DFT results

trigonal Mg2CdHf3N6 [P31m, trigonal] / SevenNet-l3i5 (machine-learned potential) / volume 13.0 Å3/atom
Sc4GaAl2N7 [Cm], neutral Sc vacancy (site 1 of 4), 28-atom cell / PBEsol (remark: doubtful) / total spin magnetic moment of the cell 0.411 μB / maximum spin magnetic moment on a single atom 0.087 μB
trigonal Au2AgInSb [P3m1, trigonal], (11-20) slab, slab thickness = 8.6 Å / HSE06 / calculated band gap 0.00 eV
tetragonal YCrPt6 [P4/mmm, tetragonal], neutral missing Pt atom (next to 4 Cr and 8 Pt), 32-atom simulation cell, with respect to the elemental phases / HSE06 (remark: doubtful: it includes the strain energy of another functional's geometry) / formation enthalpy 1.43 eV
BaZn2GaP [I4mm], neutral Ga-on-Zn antisite, 25-atom cell / PBEsol / density of states N(E) averaged over approximately E_F ± 0.4 eV 0.224 states/eV per atom
tetragonal MnAl [P4/mmm, tetragonal], substitutional Hg on the Al site, 1/16 substitution / BEEF-vdW / density of states N(E) averaged over approximately E_F ± 0.4 eV 0.586 states/eV per atom / near-E_F spin polarization -40.58 % / total spin magnetic moment of the cell 37.28 μB / maximum spin magnetic moment on a single atom 2.393 μB
orthorhombic ordered In0.8Al0.2As0.4Sb0.6 [Imm2, orthorhombic] / N12-SX / calculated band gap 0.51 eV
La8As3P3N [R-3m], neutral La vacancy (6-fold site), 30-atom cell, from the pure elements / BLYP (remark: doubtful: it includes the strain energy of another functional's geometry) / formation enthalpy 4.68 eV
orthorhombic ordered GaP0.25As0.5Sb0.25 [Amm2, orthorhombic], substitutional Se on the P site, 1/4 substitution / PBEsol / calculated E_LUMO − E_HOMO 0.000 eV
tetragonal MgTaN2 [I41/amd, tetragonal], (101) slab, slab thickness = 7.7 Å / MS-B86bl / density of states N(E) averaged over approximately E_F ± 0.2 eV 0.149 states/eV per atom
orthorhombic Sr3Mg9Zn2 [Immm, orthorhombic], neutral antisite Mg on the Zn sublattice, 42-atom simulation cell, with respect to the elemental phases / PBEsol / formation enthalpy 0.21 eV
triclinic Zr2Cu2P3 [P-1, triclinic], neutral P self-interstitial, supercell size: 28 atoms / r2SCAN+SOC / density of states N(E) averaged over approximately E_F ± 0.4 eV 0.325 states/eV per atom
chalcopyrite CuInS2, substitutional Ti on the Cu site, doped with 10% titanium / AM05 (remark: doubtful: the moment doesn't fit the electron count, so bands are partly filled on this k-mesh) / total spin magnetic moment of the cell 2.037 μB / maximum spin magnetic moment on a single atom 1.481 μB
GeSe, Al substituting for Ge in a sheet, 3.7% Al / PBEsol (remark: doubtful) / calculated largest gap near E_F 0.952 eV
trigonal ordered NbTe0.25S1.75 [P3m1, trigonal] / r2SCAN+D3(BJ) / density of states N(E) averaged over approximately E_F ± 0.4 eV 0.520 states/eV per atom / ΔH_mix relative to NbTe2 (P-3m1) and NbS2 (P-3m1) 8.210 meV per atom
monoclinic BaCF [C2/m, monoclinic], (010) slab, slab thickness = 4.3 Å / PBEsol / electron affinity χ 1.37 eV
Ti4SnC2Se [P-6m2], Hf substituting for Ti (site 1 of 2), 1 in 16 / r2SCAN+D3(BJ)-ATM+SOC / density of states N(E) averaged over approximately E_F ± 0.4 eV 0.416 states/eV per atom
tetragonal Ca2AsH [P4/nmm, tetragonal] / r2SCAN / m_h* (harmonic average over directions) 0.580 m₀
face-centered cubic Pt / SevenNet-l3i5 (machine-learned potential) / volume 15.7 Å3/atom; vs measured: volume 15.09 Å³/atom (diffraction)
tetragonal BaSr2InO [P4/mmm, tetragonal] / r2SCAN / density of states N(E) averaged over approximately E_F ± 0.4 eV 0.645 states/eV per atom
trigonal Mg3IrCu2 [P-3m1, trigonal], (10-10) slab, slab thickness = 7.6 Å / r2SCAN+SOC (remark: doubtful) / density of states N(E) averaged over approximately E_F ± 0.2 eV 0.344 states/eV per atom
trigonal ordered Pb2SnS1.5Te1.5 [P3m1, trigonal], substitutional Li on the Sn site (next to 3 S and 3 Te), 1/6 substitution / PBEsol / energy of substitution -0.93 eV
trigonal Mg4Zn11FeSe8Te8 [P3m1, trigonal] / HSE06 / calculated E_LUMO − E_HOMO 1.598 eV / maximum spin magnetic moment on a single atom 3.518 μB
CsRbK4O2Cl2 [P4/m] / PBEsol / θ_D from elastic constants 220.9 K